Calculated properties

| Compound | Symmetry | System | Functional | Remark | Result | expt. |
|---|---|---|---|---|---|---|
| Mn10Si3Sb3 | P-62m | - | DFT (r2SCAN) | - | modulus of elasticity in shear 34 GPa; E 92 GPa | - |
| trigonal Mg₂TiIr₃ | P3̄m1 | - | DFT (r2SCAN) | - | D_calc 12.75 g/cm3; formation energy with respect to competing phases 23 meV per atom; crystal binding energy relative to isolated atoms 5.61 eV atom⁻¹; density of states at the Fermi level 0.35 per eV per atom | - |
| orthorhombic (HNO₃)(XeF₂) | Pnma | - | r²SCAN+D4 | - | enthalpy of formation -0.55 eV atom⁻¹ | - |
| zinc-blende gallium(III) antimonide | - | (110) face | DFT (r2SCAN) | - | ΔE_ads of undissociated CO₂ at the r²SCAN level -0.15 eV | - |
| tetragonal Y₅Ni₂Bi | I4/mcm | - | r²SCAN+rVV10 | - | enthalpy of formation -0.48 eV atom⁻¹ | - |
| orthorhombic ZrNb₂Tc | Immm | (105) face | DFT (r2SCAN) | - | vacuum work function 3.61 eV | - |
| tetragonal Sc₂GeS | I4₁/amd | - | DFT (r2SCAN) | - | K0 90 GPa | - |
| trigonal MnCo₂ | P3̄m1 | Ne interstitial (Neᵢ) | DFT (r2SCAN) | - | binding energy of an extra neon atom to the host lattice -7.07 eV; lattice volume expansion due to a single neon interstitial 22.1 Å3; change in total cell magnetisation on addition of one neon atom 1.41 Bohr magnetons | - |
| tetragonal CaLaN₄ | P4/mmm | - | DFT (r2SCAN) | - | volume 13.8 Å³ per atom | - |
| Ba4Ga4SnSe12 | P-421c | - | r²SCAN+rVV10 | - | enthalpy of formation -1.40 eV atom⁻¹ | - |
| cubic V₆PdGa | Pm3̄ | (321) face | DFT (r2SCAN) | - | surface energy per unit area 2.42 J m-2 | - |
| Ti6O | P-31c | - | DFT (r2SCAN) | - | volume 15.2 Å³ per atom | volume 15.49 Å³/atom (diffraction) |
| ternesite (calcium silicosulfate) | - | - | hybrid DFT (HSE06) | - | calculated smallest direct band-gap energy Eg,dir 6.22 eV | - |
| fergusonite gadolinium orthoniobate | - | - | r²SCAN+rVV10 | - | K0 151 GPa | bulk modulus 164 GPa (powder, high-pressure X-ray diffraction) |
| tetragonal Cu₂CdGeTe₄ | I4̄2m | (001) face | RPBE | relaxed again to a volume 9% larger than its try's | energy of hydrogen adsorption with the revised Perdew–Burke–Ernzerhof (RPBE) functional 0.96 eV; RPBE-calculated adsorption energy E_ads for OH 1.22 eV; H adsorption energy minus OH adsorption energy (RPBE) -0.26 eV | - |
| tetragonal BeIn₂SiN₄ | I4̄2m | - | DFT (r2SCAN) | - | modulus of elasticity in shear 88 GPa; E 226 GPa | - |